DFT results

- trigonal Al3Cu5Ni4 (space group P3m1, trigonal): DFT-PBEsol V/N 11.5 Å3/atom
- orthorhombic MoW5Ta (space group Fmm2, orthorhombic), (001) biaxial strain, ε = -3%: DFT-HSE06 V/N 15.5 Å3/atom
- Sn2TiSSe5 (space group P3m1): rVV10 V/N 25.2 Å3/atom
- tetragonal GeSiO4 (space group P-42_1m, tetragonal), (001) biaxial strain, ε = +0.8%: DFT-PBEsol V/N 8.8 Å3/atom
- Pd5Si2 (space group C2/c): DFT-PBEsol V/N 14.4 Å3/atom
- LaCrO3 (space group R-3c), +3% biaxial strain in the (10-10) plane: DFT-PBEsol V/N 11.6 Å3/atom; vs expt.: unstrained LaCrO3 (R-3c): volume 11.79 Å³/atom (diffraction)
- HfPtSe2Te2 (space group P-3m1): r²SCAN+rVV10 V/N 25.5 Å3/atom
- hexagonal Hf2N2Se (space group P6_3/mmc, hexagonal): vdW-DF3-opt1 V/N 14.8 Å3/atom
- monoclinic tungsten sulfide selenide (space group C2/m, monoclinic), C2/m ordered phase, 65% dissimilar pairs: r²SCAN+D3(BJ) V/N 19.3 Å3/atom
- tetragonal In2Sc6CN (space group P4/mmm, tetragonal): r²SCAN+rVV10 V/N 18.2 Å3/atom
- hexagonal CdCsCO3F (space group P-6m2, hexagonal): BLYP V/N 17.1 Å3/atom
- orthorhombic Ti2PbBaO6 (space group Pmm2, orthorhombic): DFT-PBEsol V/N 12.5 Å3/atom
- Hg2MgSeTe2 (space group P3m1): DFT (LDA) V/N 30.7 Å3/atom
- tetragonal MnNa3Cl5 (space group I4/mcm, tetragonal): HISS V/N 24.4 Å3/atom
- ZnO (space group Pm-3m): PET-OMat-S (machine-learned potential) V/N 9.8 Å3/atom; vs expt.: ZnO (P63mc): volume 11.90 Å³/atom (293 K, diffraction)
- triclinic C8H5ClN4 (space group P-1, triclinic): HSE06+D3(BJ) V/N 11.3 Å3/atom; vs expt.: volume 11.48 Å³/atom (187 K, diffraction)
- tetragonal Tl2NiNaF6 (space group I4/mmm, tetragonal): SOGGA V/N 14.4 Å3/atom
- monoclinic GaIn2As3 (space group C2/m, monoclinic): DFT-r2SCAN V/N 22.7 Å3/atom
- alpha-plumbic oxide, at 8 GPa: DFT-PBEsol V/N 12.6 Å3/atom; vs expt.: PbO2 (Pbcn) at ambient pressure: volume 13.49 Å³/atom (diffraction)
- Cr4IrRhSi2 (space group P-4m2): DFT-r2SCAN (remark: doubtful) V/N 12.9 Å3/atom
- rhombohedral BiPd6As (space group R-3m, rhombohedral): DFT-PBEsol V/N 15.9 Å3/atom
- orthorhombic PbH3Br (space group Cmc2_1, orthorhombic), at 5 GPa: DFT (LDA) V/N 14.4 Å3/atom
- cubic InPdZrMg (space group F-43m, cubic): WC V/N 18.9 Å3/atom
- orthorhombic SnVS3Se (space group Ima2, orthorhombic), (001) biaxial strain, ε = +1%: DFT-PBEsol V/N 22.1 Å3/atom
- monoclinic NiCoTa2Si4 (space group Pm, monoclinic): DFT-r2SCAN V/N 12.9 Å3/atom
- rhombohedral AuCs5AsP (space group R3m, rhombohedral): DFT-HSE06 V/N 39.7 Å3/atom
- trigonal ZnSr2O3 (space group P-3m1, trigonal): sX-LDA V/N 13.6 Å3/atom
- tetragonal Ni4Sc8CdLi3 (space group I4/mmm, tetragonal): DFT-r2SCAN V/N 18.7 Å3/atom
- orthorhombic GaInMo2O8 (space group Imm2, orthorhombic): DFT-r2SCAN V/N 11.4 Å3/atom
- tetragonal ditantalum silicide (space group I4/mmm, tetragonal): DFT-r2SCAN V/N 16.4 Å3/atom
- cubic perovskite strontium molybdenum trioxide: AM05 V/N 12.3 Å3/atom
- Nb4W2RhCu (space group R-3m): HISS V/N 16.1 Å3/atom